CoTe (P63/mmc) by PET-OMat-S (machine-learned potential) => volume per atom 17 Å^3/atom
Pt2SSe2Te (Cm) by DFT (PBEsol) => volume per atom 21 Å^3/atom
NbMoN2 (P-6m2) by PET-OMAD-S (machine-learned potential) => volume per atom 10 Å^3/atom
TiNbAlC (No. 186) by DFT (PBE) => volume per atom 14 Å^3/atom
Ru5Pt (No. 59) by SevenNet-0 (machine-learned potential) => volume per atom 14 Å^3/atom
Co2As (No. 62) by DFT (PBEsol) => volume per atom 11 Å^3/atom; vs measured: Co2As (P-62m): volume = 12.40 Å³/atom (diffraction)
PdCu3As2 (P-4m2) by MACE-MPA-0 (machine-learned potential) => volume per atom 15 Å^3/atom
TiW4 (No. 12) by DFT (PBE) => volume per atom 16 Å^3/atom
SrBi2O6 (P-31m) by MACE-MPA-0 (machine-learned potential) => volume per atom 17 Å^3/atom; vs measured: volume = 15.77 Å³/atom (diffraction)
HfTi3N4 (No. 65) by SevenNet-0 (machine-learned potential) => volume per atom 10 Å^3/atom
LiCuS2 (Pnnm) by DFT (PBEsol) => volume per atom 16 Å^3/atom
Pd by DFT-LDA => volume per atom 14 Å^3/atom; vs measured: volume = 14.75 Å³/atom (diffraction)
In3Al2Sb5 (No. 8) by DFT (PBEsol) => volume per atom 32 Å^3/atom
Ni2Pt4GeSi5 (No. 6) by DFT (PBE) => volume per atom 14 Å^3/atom
Ni3Cd2Sn2 (No. 12) by PET-OMat-S (machine-learned potential) => volume per atom 18 Å^3/atom
epsilon-Au3In by DFT (PBEsol) => volume per atom 18 Å^3/atom; vs measured: volume = 17.98 Å³/atom (diffraction)
Pb3Sn2SeSTe3 (C2) by DFT (PBEsol) => volume per atom 30 Å^3/atom
SnCSi22 (No. 38) by GFN1-xTB (tight binding) => volume per atom 21 Å^3/atom
ZnSiS3 (No. 9) by MACE-MPA-0 (machine-learned potential) => volume per atom 22 Å^3/atom
Fe (No. 225) by EAM (force field) => volume per atom 12 Å^3/atom; vs measured: Fe (Im-3m): volume = 11.73 Å³/atom (diffraction)
Ga2Al3As5 (No. 44) by vdW-DF2 => volume per atom 26 Å^3/atom
Cu2InAlO4 (No. 166) by DFT (PBEsol) => volume per atom 12 Å^3/atom
Ta4AsP3 (No. 5) by DFT (PBEsol) => volume per atom 16 Å^3/atom
Sc2O3 (No. 167) by DFT (PBEsol) => volume per atom 12 Å^3/atom; vs measured: Sc2O3 (Ia-3): volume = 11.92 Å³/atom (diffraction)